First-principles data

Within DFT-PBEsol, zinc blende cadmium telluride (-0.5% (110) biaxial strain) is found to have a V/N of 34.0 Å3/atom. In experiments on unstrained CdTe (F-43m), the volume is 34.01 Å³/atom (diffraction).
Within DFT-PBEsol, Ga4SbAs3 [P3m1] is found to have a V/N of 24.1 Å3/atom.
Within PET-MAD-S 1.6 (machine-learned potential), hexagonal LuPtSn [P6̄2m] (+3% (0001) biaxial strain) is found to have a V/N of 21.1 Å3/atom.
Within PET-OMAD-S (machine-learned potential), beta-Si3N4 [P63/m] (-0.75% biaxial strain in the (10-10) plane) is found to have a V/N of 10.4 Å3/atom. In experiments on unstrained Si3N4 (P63/m), the volume is 10.40 Å³/atom (295 K, diffraction).
Within DFT (LDA), tetragonal ordered NiS₀.₅Se₀.₅ [P4mm] (remark: doubtful: it relaxed to a cell whose proportions differ from the given one's by over 8%) is found to have a V/N of 15.2 Å3/atom.
rhombohedral Ru₅Ir [R32] (-1% strain applied along the [112̄0] axis) was studied in vdW-DF-C09, where its V/N equals 13.5 Å3/atom.
Within CHGNet 0.3.0 (machine-learned potential), tetragonal PZT 50/50 [P4mm] is found to have a V/N of 14.6 Å3/atom.
Within PET-OMat-S (machine-learned potential), monoclinic InLiO [C2/m] is found to have a V/N of 16.8 Å3/atom.
Within MACE-MPA-0 (machine-learned potential), orthorhombic ordered Ta₀.₅Nb₀.₅C [Pmm2] is found to have a V/N of 11.7 Å3/atom.
CaPd5 [P6/mmm] (-1.6% biaxial strain in the (0001) plane) was studied in DFT-r2SCAN, where its V/N equals 17.5 Å3/atom. As measured, unstrained CaPd5 (P6/mmm) has a volume of 16.15 Å³/atom (diffraction).
Within PET-OMat-S (machine-learned potential), tetragonal Fe₃MnPtNi [P4mm] is found to have a V/N of 11.8 Å3/atom.
Within rev-vdW-DF2, cubic palladium diselenide [Pa3̄] (+1.2% strain applied along the [001] axis) is found to have a V/N of 20.2 Å3/atom. In the lab, unstrained PdSe2 (Pbca) shows a volume of 21.20 Å³/atom (diffraction).
Within DFT-PBEsol, orthorhombic TiPtSi [Pnma] is found to have a V/N of 14.5 Å3/atom.
InGa2Al3P6 [Cm] (-1.6% uniaxial strain along [001]) was studied in SevenNet-l3i5 (machine-learned potential), where its V/N equals 21.5 Å3/atom.
Within GFN1-xTB (tight binding), rhombohedral Bi₈Te₉ [R3̄m] (+1.5% (0001) biaxial strain) is found to have a V/N of 31.0 Å3/atom. Experiment gives unstrained Bi8Te9 (R-3m) a volume of 34.02 Å³/atom (diffraction).
monoclinic TiNbVSi₆ [P2] was studied in PET-OMat-S (machine-learned potential), where its V/N equals 13.9 Å3/atom.
trigonal TaCrSiC [P3̄m1] (at 15 GPa) was studied in PET-OMat-S (machine-learned potential), where its V/N equals 11.5 Å3/atom.
hexagonal W₂CSi [P6̄m2] was studied in revPBE, where its V/N equals 12.8 Å3/atom.
monoclinic PtPdSi₂ [Cc] was studied in PET-OMat-S (machine-learned potential), where its V/N equals 15.2 Å3/atom.
Within PET-OMAD-S+D3(BJ) (machine-learned potential), rhombohedral PbSiP₂ [R3m] (at 4 GPa) is found to have a V/N of 22.0 Å3/atom.
trigonal SrAl₂Si₂ [P3̄m1] was studied in PW91, where its V/N equals 22.9 Å3/atom.
Within rigid-ion Morse (force field), orthorhombic Ti₂SiGeO₈ [Imm2] (-3% (001) biaxial strain) is found to have a V/N of 9.3 Å3/atom.
Within PET-MAD-S 1.6 (machine-learned potential), cubic Ba₂ZrTiO₆ [Fm3̄m] is found to have a V/N of 13.7 Å3/atom.
Within PET-OMat-S (machine-learned potential), tetragonal CrMoO₆ [P4/mbm] is found to have a V/N of 13.1 Å3/atom.
Within PET-OMat-S (machine-learned potential), orthorhombic FeAlF₅ [Immm] (+2.25% strain applied along the [010] axis) is found to have a V/N of 12.5 Å3/atom. When unstrained FeAlF5 (Immm) is measured, the volume is 11.71 Å³/atom (diffraction).
Within MACE-MPA-0 (machine-learned potential), HfZrSi2O8 [P2] is found to have a V/N of 10.1 Å3/atom.
AlP [P63/mmc] (at 2 GPa, started as P63/mmc) was studied in rev-vdW-DF2, where its V/N equals 22.8 Å3/atom.
HfZrCu2Si4 [P4mm] was studied in DFT-PBE, where its V/N equals 15.5 Å3/atom.
Within DFT-PBE, trigonal HfWVC₃ [P3̄m1] (P3̄m1 ordered phase, 33% dissimilar pairs) is found to have a V/N of 10.6 Å3/atom.
Within SevenNet-l3i5 (machine-learned potential), cubic STO (+1.6% (001) biaxial strain) is found to have a V/N of 12.5 Å3/atom. Experiment gives unstrained SrTiO3 (Pm-3m) a volume of 11.91 Å³/atom (diffraction).
Within CHGNet 0.3.0 (machine-learned potential), spinel MnTi₂O₄ (+1% strain applied along the [110] axis) is found to have a V/N of 11.6 Å3/atom.
Within MACE-MPA-0 (machine-learned potential), tetragonal NiPd [P4/mmm] (P4/mmm ordered phase, 22% dissimilar pairs) is found to have a V/N of 13.3 Å3/atom.